When AgGaO2 (No. 123) is calculated with optB86b-vdW+U, the average volume per atom is 12.8 A^3/atom. Measurements on AgGaO2 (Pna21) find a volume of 13.59 Å³/atom (293 K, diffraction).
When In4BP5 (No. 8) ((001) biaxial strain, ε = +1%) is calculated with PBE, the average volume per atom is 23.2 A^3/atom.
We ran PBEsol on SiWO5 (No. 51) and found that its average volume per atom is 10.9 A^3/atom.
We ran rev-vdW-DF2 on Sc2Ge2Te5 (No. 156) (P3m1 site ordering, fraction of unlike pairs = 14%) and found that its average volume per atom is 28.6 A^3/atom.
When Cu2Sb (No. 129) ((001) biaxial strain, ε = -1.5%) is calculated with PET-OMAD-S (machine-learned potential), the average volume per atom is 15.5 A^3/atom. When unstrained Cu2Sb (P4/nmm) is measured, the volume is 16.28 Å³/atom (diffraction).
We ran PBE on Li2HfMoO6 (No. 5) ((010) biaxial strain, ε = -0.8%) and found that its average volume per atom is 12.4 A^3/atom.
We ran revPBE on Ti3NiSi8 (Cmmm) and found that its average volume per atom is 15.9 A^3/atom.
We ran r2SCAN on ZrMoSi4 (No. 3) and found that its average volume per atom is 14.9 A^3/atom.
We ran GFN1-xTB (tight binding) on Al4PAs2Sb (No. 25) ((001) biaxial strain, ε = +1%) and found that its average volume per atom is 22.4 A^3/atom.
When hexagonal Mg2Ni (P6222) (-1.2% biaxial strain in the (11-20) plane) is calculated with PBE, the average volume per atom is 16.9 A^3/atom. In the lab, unstrained Mg2Ni (P6222) shows a volume of 17.25 Å³/atom (diffraction).
When Zr4GeSb7 (No. 6) ((001) biaxial strain, ε = +0.8%) is calculated with PBEsol, the average volume per atom is 23.0 A^3/atom.
We ran SevenNet-0 (machine-learned potential) on ordered Hf0.4Zr0.6O2 (No. 12) and found that its average volume per atom is 11.2 A^3/atom.